Relaxed structures from a DFT study of Cr on Pb's site in PbZrO3 (Pbam)

They can include metastable forms and reference structures, such as a clean host or a free molecule. Learned potentials proposed many of the starting structures, and made any amorphous part.

A periodic cell (CrO96Pb31Zr32, charge +2, atomic moments summing to 1.8 μB), relaxed in r2SCAN:
160
Lattice="0 11.8259 -8.2202 0 -11.8259 -8.2202 -11.8314 0 -8.2202" pbc="T T T"
Zr -10.365 -1.337 -22.579
O -8.876 0.051 -22.323
O -10.488 -1.772 -20.585
O -10.316 4.072 -20.591
Pb -10.62 1.456 -20.433
O -5.991 0.004 -18.888
O -8.95 0.1 -18.682
Zr -10.354 -7.366 -18.465
Zr -10.304 -1.441 -18.492
Zr -4.45 -1.439 -18.52
Zr -7.455 1.51 -18.501
Zr -10.431 4.483 -18.511
O -11.612 2.8 -18.278
O -5.706 2.839 -18.265
O -8.662 3.178 -18.337
O -9.046 -3.025 -18.231
O -6.071 -2.847 -18.217
O -11.426 -9.298 -17.88
Cr -11.292 -10.357 -16.441
Pb -7.583 -7.382 -16.441
O -10.002 -6.99 -16.441
O -7.718 -4.769 -16.441
Pb -10.078 -4.367 -16.44
Pb -7.132 -1.508 -16.44
O -10.66 -1.101 -16.441
O -4.771 -1.052 -16.44
O -7.12 1.205 -16.44
O -1.26 1.161 -16.44
Pb -4.72 1.549 -16.441
Pb -10.611 1.582 -16.441
Pb -7.69 4.441 -16.441
O -10.087 4.699 -16.441
O -7.7 7.053 -16.441
Pb -10.166 7.53 -16.441
O -11.425 -9.298 -15.002
O -9.072 8.903 -14.766
O -9.043 -3.023 -14.651
O -3.054 -2.929 -14.735
O -6.069 -2.849 -14.665
O -8.599 -8.607 -14.552
O -11.609 2.798 -14.602
O -5.705 2.838 -14.615
O -2.68 3.202 -14.553
O -8.661 3.179 -14.542
Zr -7.484 -10.32 -14.398
Zr -10.353 -7.366 -14.416
Zr -4.511 -7.329 -14.383
Zr -7.363 -4.407 -14.371
Zr -10.304 -1.44 -14.389
Zr -4.449 -1.439 -14.361
Zr -7.455 1.509 -14.38
Zr -10.431 4.484 -14.371
Zr -4.511 4.491 -14.385
Zr -7.382 7.419 -14.402
Zr -1.621 1.461 -14.283
O -6.022 -5.943 -14.222
O -8.951 0.101 -14.2
O -3.065 0.105 -14.21
O -5.968 5.938 -14.238
O -3.038 -5.775 -14.057
O -8.996 -5.842 -14.024
O -5.991 0.003 -13.993
O -8.965 6.004 -14.006
O -3.021 6.01 -14.009
O -0.13 -0.009 -13.921
Pb -10.621 1.459 -12.451
Pb -4.796 -10.293 -12.373
Pb -4.151 7.387 -12.373
Pb -7.145 10.428 -12.409
O -7.229 -9.915 -12.335
O -4.317 -7.667 -12.331
Pb -7.692 -7.407 -12.329
Pb -1.804 -7.336 -12.342
Pb -10.059 -4.428 -12.328
Pb -4.151 -4.438 -12.286
O -7.625 -4.034 -12.322
O -1.611 -4.048 -12.342
O -10.488 -1.772 -12.296
O -4.583 -1.813 -12.327
Pb -4.796 1.532 -12.289
O -7.229 1.91 -12.326
O -1.303 1.948 -12.329
O -10.317 4.073 -12.291
O -4.317 4.16 -12.33
Pb -7.693 4.418 -12.332
Pb -1.804 4.49 -12.319
Pb -10.059 7.397 -12.332
O -7.625 7.792 -12.339
O -4.584 10.014 -12.333
Pb -7.145 -1.398 -12.249
Pb -1.242 -1.422 -12.212
O -8.964 -5.823 -10.655
O -3.02 -5.817 -10.653
O -5.94 0.033 -10.65
O -0.05 0.01 -10.659
O -8.872 0.047 -10.557
O -8.995 5.983 -10.637
O -3.037 6.051 -10.603
O -2.964 0.046 -10.472
O -0.105 -6.036 -10.377
O -5.968 -5.888 -10.424
O -6.021 5.885 -10.437
O -0.063 5.917 -10.412
Zr -4.51 -7.335 -10.276
Zr -7.382 -4.407 -10.259
Zr -1.421 -4.446 -10.283
Zr -4.393 -1.43 -10.272
Zr -10.365 -1.336 -10.302
Zr -7.484 1.506 -10.263
Zr -1.556 1.532 -10.258
Zr -4.511 4.497 -10.278
Zr -7.364 7.419 -10.289
Zr -1.422 7.438 -10.275
O -2.681 -8.625 -10.109
O -0.185 -2.805 -10.056
O -8.601 3.217 -10.11
O -2.754 3.179 -10.069
O -3.124 -3.036 -10.024
O -6.119 -2.795 -10.031
O -5.698 2.829 -10.045
O -9.074 -2.925 -9.897
O -3.055 8.896 -9.926
O -0.111 9.033 -9.825
Pb -1.742 -7.357 -8.221
O -4.117 -7.042 -8.221
O -1.778 -4.755 -8.22
Pb -4.168 -4.319 -8.22
Pb -7.178 -1.529 -8.221
Pb -1.228 -1.518 -8.22
O -4.721 -1.11 -8.221
O -10.667 -0.26 -8.221
O -7.136 1.214 -8.22
O -1.207 1.197 -8.22
Pb -4.726 1.57 -8.221
Pb -1.748 4.481 -8.221
O -4.16 4.797 -8.22
O -1.78 7.061 -8.22
Pb -4.161 7.471 -8.22
Pb -1.461 10.216 -8.22
O -0.11 9.032 -6.615
O -3.121 -3.034 -6.419
O -6.117 -2.797 -6.411
O -0.182 -2.807 -6.386
O -5.696 2.828 -6.396
O -2.751 3.181 -6.37
Zr -1.42 -4.446 -6.158
Zr -4.393 -1.43 -6.169
Zr -1.556 1.531 -6.183
Zr -1.422 7.437 -6.165
O -0.105 -6.037 -6.064
O -2.966 0.048 -5.97
O -0.064 5.916 -6.029
O -5.942 0.032 -5.791
O -0.051 0.009 -5.782
Pb -1.241 -1.421 -4.228
O -1.611 -4.048 -4.099
O -1.302 1.948 -4.112
O -0.13 -0.009 -2.519
O -3.064 0.104 -2.229
Zr -1.62 1.461 -2.158

A periodic cell (CrO96Pb31Zr32, atomic moments summing to 3.3 μB), relaxed in r2SCAN:
160
Lattice="0 11.8259 -8.2202 0 -11.8259 -8.2202 -11.8314 0 -8.2202" pbc="T T T"
O -8.862 -0.001 -22.35
Pb -10.671 1.484 -20.597
O -10.515 -1.861 -20.543
O -10.198 4.066 -20.525
O -5.918 -0.001 -18.879
O -8.869 -0.001 -18.66
Zr -10.305 -1.448 -18.503
Zr -7.451 1.467 -18.493
Zr -10.414 4.457 -18.481
O -9.056 -3.066 -18.187
O -6.105 -2.827 -18.248
O -11.646 2.821 -18.241
O -5.725 2.812 -18.242
O -8.676 3.098 -18.247
Cr -11.336 -9.263 -16.441
O -10.249 -7.507 -16.441
Pb -7.648 -7.513 -16.442
O -7.68 -4.797 -16.441
Pb -10.067 -4.304 -16.439
Pb -7.147 -1.531 -16.44
O -10.656 -1.13 -16.44
O -4.75 -1.133 -16.44
O -7.088 1.131 -16.44
Pb -10.62 1.54 -16.441
Pb -4.7 1.525 -16.441
Pb -7.663 4.39 -16.441
O -10.051 4.777 -16.441
O -7.695 7.103 -16.44
Pb -10.097 7.508 -16.44
O -10.603 10.579 -16.44
O -9.053 -3.064 -14.695
O -3.153 -3.093 -14.632
O -6.102 -2.829 -14.634
O -11.643 2.82 -14.64
O -5.723 2.811 -14.639
O -8.673 3.1 -14.633
O -2.756 3.111 -14.595
O -9.09 8.729 -14.575
O -11.576 -9.079 -14.49
O -8.609 -8.666 -14.513
Zr -7.472 -10.357 -14.387
Zr -4.496 -7.379 -14.39
Zr -7.342 -4.448 -14.393
Zr -4.388 -1.468 -14.39
Zr -10.305 -1.447 -14.377
Zr -7.45 1.467 -14.388
Zr -1.538 1.46 -14.366
Zr -4.511 4.442 -14.369
Zr -10.413 4.457 -14.401
Zr -7.35 7.374 -14.375
Zr -10.297 10.412 -14.398
Zr -10.387 -7.344 -14.313
O -2.962 0.009 -14.279
O -5.942 -5.932 -14.23
O -8.868 -0.001 -14.222
O -5.93 5.909 -14.226
O -8.921 -5.889 -14.076
O -2.98 -5.907 -13.994
O -0.05 -0.055 -13.974
O -5.918 -0.001 -14.002
O -8.885 5.92 -14.024
O -2.981 5.914 -14.012
O -10.199 4.067 -12.356
Pb -10.035 7.439 -12.394
Pb -4.763 -10.367 -12.336
O -7.212 -9.964 -12.322
O -4.314 -7.757 -12.336
Pb -7.691 -7.418 -12.344
Pb -1.814 -7.387 -12.313
Pb -10.035 -4.387 -12.266
Pb -4.12 -4.446 -12.332
O -7.581 -4.08 -12.345
O -1.638 -4.089 -12.325
O -10.515 -1.861 -12.337
O -4.579 -1.826 -12.332
Pb -7.088 -1.452 -12.321
Pb -1.161 -1.471 -12.339
Pb -10.671 1.484 -12.283
Pb -4.763 1.459 -12.325
O -1.345 1.83 -12.325
O -7.212 1.862 -12.339
O -4.315 4.069 -12.325
Pb -7.691 4.407 -12.318
Pb -1.814 4.439 -12.348
Pb -4.12 7.38 -12.327
O -7.581 7.745 -12.316
O -4.579 10 -12.328
Pb -7.087 10.374 -12.339
O -5.923 0.009 -10.653
O -2.979 5.918 -10.667
O -8.885 -5.907 -10.637
O -2.981 -5.912 -10.648
O -0.02 -0.018 -10.649
O -8.92 5.935 -10.586
O -8.861 -0.003 -10.532
O -0.054 -5.965 -10.416
O -5.931 -5.916 -10.436
O -2.974 0.011 -10.408
O -5.942 5.895 -10.43
O -0.015 5.909 -10.424
Zr -1.539 -10.366 -10.295
Zr -4.511 -7.384 -10.292
Zr -7.351 -4.452 -10.285
Zr -1.428 -4.447 -10.28
Zr -4.382 -1.462 -10.284
Zr -10.297 -1.415 -10.262
Zr -7.472 1.469 -10.275
Zr -1.535 1.466 -10.274
Zr -4.497 4.447 -10.27
Zr -10.388 4.482 -10.348
Zr -7.343 7.378 -10.268
Zr -1.434 7.376 -10.273
Zr -4.388 10.358 -10.271
O -11.577 2.748 -10.172
O -2.757 -8.715 -10.065
O -9.092 -3.098 -10.086
O -8.611 3.158 -10.149
O -3.153 -3.093 -10.029
O -0.169 -2.856 -9.996
O -6.121 -2.813 -10.046
O -5.73 2.823 -10.001
O -2.774 3.096 -10.025
O -3.156 8.731 -10.03
O -0.206 8.998 -10.032
O -1.081 -10.493 -8.221
Pb -1.839 -7.343 -8.221
O -4.171 -7.058 -8.22
O -1.808 -4.785 -8.22
Pb -4.19 -4.356 -8.219
Pb -7.119 -1.553 -8.22
Pb -1.209 -1.529 -8.219
O -4.758 -1.159 -8.22
O -1.177 1.137 -8.22
O -7.142 1.167 -8.22
Pb -4.705 1.525 -8.221
Pb -1.744 4.378 -8.221
O -4.146 4.79 -8.22
O -1.794 7.042 -8.22
Pb -4.182 7.45 -8.219
Pb -1.146 10.305 -8.219
O -3.151 -3.092 -6.412
O -0.166 -2.858 -6.445
O -6.119 -2.814 -6.395
O -5.726 2.821 -6.439
O -2.771 3.098 -6.414
O -0.203 8.996 -6.408
Zr -1.427 -4.448 -6.16
Zr -4.381 -1.462 -6.156
Zr -1.535 1.466 -6.167
Zr -1.433 7.376 -6.167
O -0.054 -5.966 -6.024
O -2.974 0.012 -6.033
O -0.015 5.908 -6.017
O -5.923 0.009 -5.788
O -0.02 -0.02 -5.792
O -1.638 -4.089 -4.115
Pb -1.161 -1.472 -4.101
O -1.345 1.83 -4.116
O -0.05 -0.055 -2.467
O -2.963 0.008 -2.161

A periodic cell (CrO96Pb31Zr32, charge -2, atomic moments summing to 3.3 μB), relaxed in r2SCAN:
160
Lattice="0 11.8259 -8.2202 0 -11.8259 -8.2202 -11.8314 0 -8.2202" pbc="T T T"
Zr -10.312 -1.397 -22.608
O -8.89 0.016 -22.382
O -10.515 -1.854 -20.534
Pb -10.681 1.532 -20.518
O -10.19 4.081 -20.524
O -5.998 -0.068 -18.825
Zr -10.401 -7.348 -18.554
O -8.963 0.057 -18.607
Zr -10.329 -1.454 -18.504
Zr -7.462 1.46 -18.486
Zr -10.449 4.461 -18.465
O -11.582 2.728 -18.393
O -6.105 -2.848 -18.254
O -5.74 2.81 -18.274
O -9.051 -3.041 -18.163
O -8.683 3.114 -18.233
Cr -11.392 -9.273 -16.441
O -10.357 -7.53 -16.441
Pb -7.595 -7.421 -16.44
O -7.658 -4.762 -16.441
Pb -10.065 -4.313 -16.438
Pb -7.136 -1.541 -16.439
O -10.688 -1.063 -16.441
O -4.745 -1.128 -16.441
O -7.087 1.155 -16.441
Pb -10.576 1.498 -16.442
Pb -4.706 1.53 -16.44
Pb -7.674 4.376 -16.441
O -10.058 4.773 -16.441
O -7.727 7.109 -16.441
Pb -10.097 7.525 -16.44
O -10.638 10.553 -16.441
O -9.047 -3.038 -14.721
O -6.102 -2.851 -14.63
O -0.212 -2.796 -14.569
O -5.739 2.809 -14.606
O -8.681 3.115 -14.647
O -2.778 3.102 -14.596
O -9.104 8.736 -14.576
O -11.604 -9.081 -14.482
O -8.593 -8.628 -14.457
O -3.186 -3.127 -14.537
O -11.58 2.727 -14.491
Zr -7.49 -10.348 -14.378
Zr -7.346 -4.442 -14.385
Zr -1.423 -4.412 -14.352
Zr -10.328 -1.454 -14.377
Zr -4.41 -1.469 -14.388
Zr -7.462 1.459 -14.396
Zr -1.556 1.455 -14.356
Zr -4.527 4.445 -14.356
Zr -10.45 4.462 -14.417
Zr -7.368 7.357 -14.37
Zr -10.402 -7.348 -14.328
O -5.93 -5.922 -14.272
O -2.953 -0.028 -14.328
O -8.963 0.057 -14.274
O -5.946 5.903 -14.239
O -8.953 -5.868 -14.11
O -5.999 -0.069 -14.057
O -2.964 -5.91 -13.979
O -0.073 -0.057 -13.967
O -8.922 5.923 -14.039
O -2.98 5.906 -14.034
Pb -4.75 -10.244 -12.439
O -4.294 -7.733 -12.355
Pb -7.723 -7.481 -12.361
Pb -4.125 -4.415 -12.361
Pb -1.19 -1.424 -12.353
Pb -10.681 1.533 -12.363
O -7.323 1.798 -12.369
O -10.191 4.081 -12.358
Pb -1.849 4.464 -12.368
Pb -10.055 7.424 -12.411
O -7.324 -10.027 -12.292
Pb -1.848 -7.36 -12.295
O -7.592 -4.103 -12.341
O -1.638 -4.084 -12.297
O -10.517 -1.854 -12.347
O -4.619 -1.826 -12.324
Pb -7.093 -1.419 -12.327
O -1.422 1.8 -12.315
O -4.295 4.094 -12.305
Pb -7.725 4.344 -12.303
Pb -4.126 7.41 -12.295
O -7.592 7.725 -12.321
O -4.619 10 -12.337
Pb -7.093 10.407 -12.333
Pb -10.055 -4.402 -12.248
Pb -4.751 1.582 -12.222
O -2.963 5.915 -10.681
O -8.921 -5.905 -10.623
O -2.979 -5.921 -10.626
O -6.002 -0.068 -10.627
O -0.091 -0.07 -10.648
O -8.952 5.958 -10.555
O -8.89 0.015 -10.5
O -0.001 5.948 -10.487
O -0.066 -5.965 -10.426
O -5.944 -5.922 -10.424
O -3.015 0.049 -10.401
O -5.658 2.667 -10.361
O -5.929 5.906 -10.389
Zr -1.556 -10.371 -10.306
Zr -4.526 -7.381 -10.305
Zr -7.367 -4.469 -10.291
Zr -1.437 -4.443 -10.264
Zr -10.313 -1.397 -10.273
Zr -4.394 -1.442 -10.279
Zr -7.491 1.478 -10.283
Zr -7.346 7.384 -10.276
Zr -1.423 7.413 -10.309
Zr -4.41 10.357 -10.273
Zr -1.544 1.49 -10.249
O -11.604 2.746 -10.181
O -8.595 3.196 -10.205
Zr -4.488 4.45 -10.166
O -2.78 -8.726 -10.063
O -9.108 -3.092 -10.089
O -3.189 8.697 -10.126
O -0.216 9.032 -10.092
O -3.155 -3.081 -10.033
O -6.116 -2.863 -10.001
O -2.816 3.084 -9.975
O -0.146 -2.884 -9.942
O -1.112 -10.527 -8.221
Pb -1.882 -7.34 -8.221
O -4.207 -7.086 -8.22
O -1.828 -4.792 -8.221
Pb -4.221 -4.317 -8.22
Pb -7.095 -1.593 -8.219
Pb -1.212 -1.517 -8.219
O -4.749 -1.22 -8.221
O -1.131 1.123 -8.221
O -7.148 1.376 -8.221
Pb -4.743 1.675 -8.221
O -5.208 4.035 -8.22
Pb -1.889 4.582 -8.221
O -1.69 7.242 -8.221
Pb -4.12 7.353 -8.22
Pb -1.172 10.298 -8.219
O -0.142 -2.888 -6.501
O -2.813 3.086 -6.466
O -3.151 -3.078 -6.411
O -6.112 -2.866 -6.442
Zr -4.487 4.451 -6.276
Zr -1.437 -4.443 -6.177
Zr -4.394 -1.442 -6.162
Zr -1.543 1.49 -6.193
O -5.657 2.667 -6.079
O -0.068 -5.967 -6.015
O -3.016 0.05 -6.042
O -0.004 5.944 -5.956
O -6.003 -0.069 -5.816
O -0.092 -0.072 -5.794
O -1.638 -4.084 -4.144
Pb -1.191 -1.424 -4.086
O -1.422 1.799 -4.127
O -0.074 -0.056 -2.475
O -2.954 -0.028 -2.114

A periodic cell (CrO96Pb31Zr32, charge -3, atomic moments summing to 2.7 μB), relaxed in r2SCAN:
160
Lattice="0 11.8259 -8.2202 0 -11.8259 -8.2202 -11.8314 0 -8.2202" pbc="T T T"
Zr -10.306 -1.394 -22.61
O -8.903 0.034 -22.395
O -10.468 -1.843 -20.539
Pb -10.659 1.524 -20.545
O -10.21 4.102 -20.527
O -6.036 -0.102 -18.785
O -8.975 0.08 -18.575
Zr -10.319 -1.454 -18.51
Zr -4.401 -1.449 -18.484
Zr -7.46 1.457 -18.494
Zr -10.452 4.458 -18.465
O -11.577 2.729 -18.381
O -5.69 2.754 -18.445
O -8.657 3.145 -18.292
O -6.07 -2.883 -18.208
O -9.014 -3.012 -18.147
Cr -11.471 -9.212 -16.441
O -10.304 -7.552 -16.441
Pb -7.585 -7.424 -16.44
O -7.656 -4.772 -16.441
Pb -10.029 -4.307 -16.438
Pb -7.108 -1.559 -16.439
O -10.702 -1.099 -16.44
O -4.72 -1.103 -16.441
O -7.071 1.31 -16.441
Pb -10.596 1.471 -16.441
Pb -4.695 1.614 -16.44
Pb -7.665 4.377 -16.44
O -4.579 4.536 -16.44
O -10.049 4.751 -16.441
O -7.706 7.086 -16.441
Pb -10.092 7.533 -16.439
O -10.627 10.529 -16.44
O -9.011 -3.01 -14.735
O -6.068 -2.885 -14.675
O -3.159 -3.089 -14.558
O -0.189 -2.81 -14.557
O -8.656 3.146 -14.589
O -2.767 3.11 -14.614
O -9.089 8.74 -14.577
O -11.549 -9.129 -14.463
O -11.577 2.729 -14.5
Zr -7.48 -10.342 -14.382
O -8.575 -8.613 -14.436
Zr -7.341 -4.447 -14.382
Zr -1.424 -4.406 -14.356
Zr -10.319 -1.454 -14.37
Zr -4.4 -1.449 -14.397
Zr -7.46 1.456 -14.388
Zr -1.53 1.471 -14.373
O -5.691 2.754 -14.436
Zr -10.453 4.458 -14.416
Zr -4.512 4.463 -14.393
Zr -7.356 7.354 -14.369
Zr -10.386 -7.358 -14.336
O -5.961 -5.96 -14.274
O -2.955 0 -14.324
O -8.975 0.08 -14.307
O -5.969 5.882 -14.16
O -8.98 -5.841 -14.131
O -6.037 -0.104 -14.098
O -2.978 -5.897 -13.991
O -8.936 5.941 -14.042
O -3.025 5.948 -14.037
O -0.075 -0.071 -13.949
Pb -4.728 -10.162 -12.373
O -4.245 -7.754 -12.368
O -7.341 1.75 -12.356
O -10.21 4.102 -12.355
Pb -10.047 7.433 -12.441
O -7.342 -10.075 -12.305
Pb -7.712 -7.502 -12.324
Pb -1.857 -7.374 -12.322
Pb -4.124 -4.407 -12.319
O -7.597 -4.088 -12.346
O -1.629 -4.092 -12.306
O -10.468 -1.843 -12.341
O -4.649 -1.799 -12.338
Pb -7.09 -1.395 -12.315
Pb -1.188 -1.428 -12.341
Pb -10.66 1.525 -12.333
Pb -4.729 1.664 -12.288
O -1.429 1.821 -12.32
O -4.246 4.073 -12.292
Pb -7.713 4.323 -12.338
Pb -1.857 4.45 -12.341
Pb -4.124 7.421 -12.34
O -7.598 7.738 -12.315
O -4.648 10.026 -12.323
Pb -7.091 10.431 -12.346
Pb -10.048 -4.393 -12.217
O -0.075 -0.056 -10.669
O -2.977 5.928 -10.667
O -8.933 -5.887 -10.62
O -3.024 -5.879 -10.625
O -6.033 -0.103 -10.551
O -5.967 -5.943 -10.502
O -8.904 0.034 -10.485
O -0.008 5.941 -10.469
O -8.979 5.984 -10.533
O -0.102 -6.007 -10.353
O -2.988 0.036 -10.402
O -5.653 2.668 -10.379
O -5.96 5.868 -10.386
Zr -1.531 -10.355 -10.287
Zr -4.511 -7.363 -10.268
Zr -7.356 -4.472 -10.292
Zr -1.424 -4.451 -10.272
Zr -10.306 -1.394 -10.27
Zr -4.389 -1.417 -10.298
Zr -7.481 1.483 -10.279
Zr -10.387 4.469 -10.325
Zr -7.342 7.379 -10.278
Zr -1.424 7.419 -10.305
Zr -1.53 1.484 -10.249
O -11.549 2.696 -10.199
O -8.577 3.212 -10.227
Zr -4.482 4.458 -10.165
O -9.091 -3.088 -10.085
O -3.179 -3.082 -10.122
O -3.161 8.735 -10.105
O -0.192 9.018 -10.104
O -2.768 -8.716 -10.044
O -6.094 -2.889 -10.001
O -0.136 -2.866 -10.024
O -2.806 3.081 -9.97
O -1.059 -10.631 -8.22
Pb -1.713 -7.387 -8.22
O -1.756 -4.439 -8.22
Pb -4.164 -4.239 -8.219
Pb -7.049 -1.573 -8.219
Pb -1.214 -1.608 -8.219
O -4.691 -1.29 -8.221
O -1.125 1.117 -8.221
O -7.14 1.418 -8.22
Pb -4.732 1.69 -8.221
O -5.188 4.008 -8.22
Pb -1.881 4.582 -8.221
O -1.694 7.231 -8.22
Pb -4.119 7.384 -8.22
Pb -1.167 10.321 -8.22
O -2.805 3.082 -6.47
O -6.093 -2.89 -6.441
O -0.133 -2.869 -6.418
O -3.178 -3.08 -6.319
Zr -4.481 4.457 -6.276
Zr -1.424 -4.451 -6.168
Zr -1.53 1.483 -6.192
O -0.102 -6.008 -6.087
Zr -4.389 -1.417 -6.142
O -5.653 2.668 -6.062
O -2.988 0.036 -6.04
O -0.013 5.937 -5.974
O -6.033 -0.103 -5.891
O -0.076 -0.059 -5.774
O -1.63 -4.093 -4.135
Pb -1.189 -1.427 -4.097
O -1.429 1.819 -4.121
O -0.075 -0.071 -2.491
O -2.956 0.001 -2.118

A periodic cell (CrO96Pb31Zr32, charge -1, atomic moments summing to 3.9 μB), relaxed in r2SCAN:
160
Lattice="0 11.8259 -8.2202 0 -11.8259 -8.2202 -11.8314 0 -8.2202" pbc="T T T"
O -8.86 0.018 -22.387
Pb -10.672 1.504 -20.604
O -10.181 4.089 -20.555
O -10.501 -1.836 -20.55
O -5.916 -0.001 -18.88
O -11.829 -5.949 -18.592
O -8.861 0.002 -18.637
Zr -10.357 -7.386 -18.461
Zr -10.288 -1.457 -18.506
Zr -7.442 1.47 -18.499
Zr -10.398 4.451 -18.5
O -9.051 -3.084 -18.268
O -11.632 2.823 -18.252
O -5.709 2.812 -18.254
O -6.099 -2.815 -18.245
O -8.672 3.098 -18.246
Cr -11.312 -9.507 -16.44
Pb -7.576 -7.397 -16.44
O -9.902 -6.867 -16.44
O -7.673 -4.751 -16.439
Pb -10.091 -4.375 -16.439
Pb -7.126 -1.529 -16.439
O -10.646 -1.137 -16.439
O -4.725 -1.129 -16.439
O -7.079 1.141 -16.439
O -1.27 1.177 -16.439
Pb -10.609 1.537 -16.44
Pb -4.693 1.529 -16.441
Pb -7.666 4.395 -16.439
O -10.045 4.769 -16.439
O -7.69 7.074 -16.439
Pb -10.081 7.499 -16.439
O -10.635 10.614 -16.439
O -8.588 -8.641 -14.582
O -9.046 -3.081 -14.612
O -3.147 -3.099 -14.615
O -6.095 -2.818 -14.635
O -11.628 2.82 -14.625
O -5.706 2.81 -14.624
O -8.669 3.101 -14.631
O -2.732 3.118 -14.6
O -9.055 8.752 -14.615
O -11.565 -9.089 -14.496
Zr -7.459 -10.345 -14.397
Zr -10.357 -7.386 -14.418
Zr -4.475 -7.379 -14.384
Zr -7.335 -4.436 -14.375
Zr -10.287 -1.457 -14.372
Zr -4.386 -1.473 -14.373
Zr -1.549 1.438 -14.368
Zr -7.442 1.47 -14.38
Zr -4.494 4.444 -14.374
Zr -10.398 4.451 -14.378
Zr -7.331 7.382 -14.382
Zr -10.288 10.409 -14.401
O -5.92 -5.925 -14.242
O -8.862 0.004 -14.241
O -2.982 0.007 -14.19
O -5.901 5.921 -14.237
O -8.871 -5.884 -13.964
O -2.956 -5.913 -13.998
O -5.917 -0.003 -13.998
O -0.048 -0.047 -13.975
O -8.868 5.927 -14.014
O -2.952 5.912 -14.021
Pb -4.761 -10.36 -12.354
Pb -7.709 -7.387 -12.353
O -7.233 -9.987 -12.332
O -4.277 -7.747 -12.33
Pb -1.788 -7.397 -12.311
Pb -10.021 -4.427 -12.306
Pb -4.098 -4.449 -12.321
O -7.527 -4.056 -12.32
O -1.618 -4.104 -12.321
O -10.501 -1.837 -12.329
O -4.594 -1.843 -12.32
Pb -1.141 -1.481 -12.321
Pb -7.091 -1.445 -12.313
Pb -10.674 1.504 -12.279
Pb -4.76 1.465 -12.305
O -7.234 1.839 -12.327
O -1.348 1.84 -12.315
O -10.181 4.09 -12.324
O -4.277 4.08 -12.328
Pb -7.709 4.441 -12.31
Pb -1.788 4.427 -12.35
Pb -10.02 7.399 -12.349
Pb -4.099 7.376 -12.335
O -7.526 7.769 -12.338
O -4.595 9.984 -12.338
Pb -7.089 10.379 -12.342
O -8.869 5.94 -10.695
O -2.957 5.912 -10.66
O -8.868 -5.9 -10.643
O -2.95 -5.916 -10.637
O -5.918 0.002 -10.646
O -0.008 -0.01 -10.647
O -8.856 0.014 -10.494
O -5.899 -5.903 -10.422
O -2.97 0.014 -10.409
O -5.92 5.902 -10.417
O 0 5.905 -10.425
Zr -1.549 -10.388 -10.29
Zr -4.494 -7.382 -10.285
Zr -1.403 -4.458 -10.275
Zr -7.331 -4.445 -10.276
Zr -4.375 -1.468 -10.276
Zr -10.288 -1.417 -10.257
Zr -7.459 1.481 -10.262
Zr -1.524 1.462 -10.274
Zr -4.476 4.446 -10.275
Zr -7.336 7.39 -10.283
Zr -1.416 7.376 -10.276
Zr -4.386 10.353 -10.285
O -11.567 2.738 -10.162
O -2.735 -8.711 -10.057
O -8.591 3.182 -10.075
O -9.059 -3.078 -10.044
O -3.143 -3.098 -10.032
O -6.102 -2.813 -10.011
O -0.182 -2.827 -10.033
O -5.688 2.801 -10.04
O -2.753 3.1 -10.018
O -3.151 8.724 -10.044
O -0.191 8.998 -10.039
Pb -1.788 -7.393 -8.221
O -4.15 -7.071 -8.219
O -1.78 -4.77 -8.219
Pb -4.169 -4.367 -8.218
Pb -7.12 -1.531 -8.219
Pb -1.193 -1.53 -8.218
O -4.734 -1.137 -8.219
O -1.162 1.139 -8.219
O -7.086 1.153 -8.219
Pb -4.68 1.521 -8.22
Pb -1.725 4.377 -8.22
O -4.128 4.786 -8.219
O -1.781 7.048 -8.219
Pb -4.168 7.445 -8.218
Pb -1.166 10.31 -8.219
O -3.14 -3.095 -6.408
O -6.098 -2.816 -6.428
O -0.178 -2.829 -6.405
O -5.684 2.799 -6.397
O -2.749 3.102 -6.419
O -0.187 8.996 -6.4
Zr -1.402 -4.458 -6.163
Zr -4.374 -1.468 -6.161
Zr -1.524 1.462 -6.164
Zr -1.415 7.377 -6.162
O 0.001 -5.951 -6.067
O -2.971 0.015 -6.029
O -0.001 5.904 -6.012
O -5.92 0 -5.791
O -0.008 -0.011 -5.791
O -1.618 -4.104 -4.116
Pb -1.14 -1.482 -4.116
O -1.347 1.84 -4.123
O -0.046 -0.046 -2.463
O -2.98 0.004 -2.245
